DFT results

DFT-PBEsol predicts that La3Cu2Ge4 (C2/m) (+2.4% uniaxial strain along [100]) has a density of states within about 0.2 eV of the Fermi energy of 0.442 states/eV per atom, an E(ε) − E(0) of 4.365 meV atom⁻¹ and an axial stress under uniaxial loading (tensile positive) of 2.865 GPa.
PBEsol+DMFT predicts that CrRuP (Pnma) ((001)-plane biaxial strain: +0.8%) has a max. long-lived d moment (PM state) of 3.276 μB and a maximum short-time (τ = 0) d-shell moment of 3.569 μB.
In the lab, MgTe (F-43m) shows a band gap of 3.67 eV (2 K). PBEsol+D3(BJ)+SOC gives B8 MgTe a calculated minimum direct band gap of 1.729 eV.
BEEF-vdW predicts that Cr5Al (C2/m) has a density of states within about 0.2 eV of the Fermi energy of 0.720 states/eV per atom.